Simulation summary

Formula; Symmetry; System; lab value; Theory; Remark; Result
tetragonal NpOI; #129; -; -; r2SCAN+SOC; -; magnetic moment 1.29 μB/atom
orthorhombic PtSi4; #68; under 2.5 GPa pressure; -; HSE12s; -; computed band gap 0.00 eV
monoclinic C8H32B6CrO2; #14; under 3 GPa pressure; -; r²SCAN; "not the ground state; doubtful: the run may have ended in a false, metastable or unconverged electronic or spin state"; computed band gap 1.72 eV
HfTi3CrC5; R3m; -; -; MS2; doubtful: it includes the strain energy of another functional's geometry; formation energy -0.63 eV/atom
trigonal TeAsBr; #156; -; -; PBEsol+D3(BJ); -; bulk modulus 41 GPa
rhombohedral Cu2Cr3TaS8; #166; uud state; -; LDA; -; "density of states within about 0.4 eV of the Fermi level 0.366 states/eV per atom; spin polarisation near the Fermi level 12.53 %; largest spin moment on one atom 2.364 μB; energy relative to the parallel start 9.101 meV per Cr atom"
trigonal Mg2GeO4; #164; -; Mg2GeO4 (Fd-3m): highest zone-centre phonon 777 cm⁻¹ (powder, Raman); rigid-ion Morse (force field); without LO-TO splitting; highest zone-center phonon 883 cm-1
monoclinic Lu2Bi4O9; #12; -; -; revTPSS; doubtful: it includes the strain energy of another functional's geometry; formation energy -1.96 eV/atom
TaW2Pb; Ama2; -; -; HSE06; -; density of states within about 0.2 eV of the Fermi level 0.368 states/eV per atom
tetragonal ordered PbS0.4Se0.2Te0.4; #107; under 2 GPa pressure; -; HSE03; -; computed smallest direct gap 0.593 eV
cubic CrAl; #227; -; -; rMS-RPBEl; -; volume 13.8 Å³/atom
Rb2LaYO4; P2/m; -; -; SevenNet-l3i5+D3(BJ) (machine-learned potential); -; volume 18.3 Å³/atom
Sn3HfSSe7; Cm; -; -; r2SCAN+rVV10; doubtful: the cell may not be fully relaxed; "shortest distance from Sn to its first shell of neighbours 2.677 Å; longest distance from Sn to its first shell of neighbours 2.776 Å"
CdCu8; I4/mmm; -; -; PBEsol; -; lowest optical phonon at the zone centre (negative if imaginary) 115.0 cm⁻¹
monoclinic Zr3Si2GeN8; #8; under 10 GPa pressure; -; SCAN+rVV10; -; electron effective mass 0.29 m_e
monoclinic Ca2Ru3O8; #12; -; -; r²SCAN; doubtful; volume 12.4 Å³/atom
Ce3FeSn; Pm-3m; -; -; PBEsol; -; "density of states within about 0.2 eV of the Fermi level 3.558 states/eV per atom; spin polarisation near the Fermi level 42.25 %; largest spin moment on one atom 0.344 μB"
rhombohedral Ta2Cr3Fe; #166; -; -; r²SCAN; -; magnetic moment 0.56 μB/atom
tetragonal Y2Mn3CoGe4; #115; -; -; PET-OMat-S (machine-learned potential); -; "elastic constant C44 63.72 GPa; Poisson's ratio (Hill average) 0.277; longitudinal speed of sound in a polycrystal 5.087 km/s; transverse speed of sound in a polycrystal 2.825 km/s; elastic Debye temperature 366.5 K"
tetragonal ZrCu6Al; #123; -; -; MACE-MPA-0 (machine-learned potential); -; "elastic constant C44 70.84 GPa; Poisson's ratio (Hill average) 0.383; longitudinal speed of sound in a polycrystal 4.804 km/s; transverse speed of sound in a polycrystal 2.089 km/s; elastic Debye temperature 293.1 K"
Hg7Se5Te2; R3m; on the lattice of Cd7Se5Te2; -; r²SCAN; -; "mean distance to the nearest neighbour 2.681 Å; mean distance from the Hg site to its 4 nearest neighbours 2.712 Å"
CuAg3Zn2Si2S8; P1; +2% uniaxial strain along [010]; -; HSE06; -; computed band gap 2.54 eV
6H-SiC; #186; starting from the P63mc structure; volume 10.36 Å³/atom (6-layer polytype, diffraction); LDA; -; volume 10.2 Å³/atom
monoclinic B2S2O9; #5; +0.5% (001) biaxial strain; -; r2SCAN+D3(BJ); -; volume 10.5 Å³/atom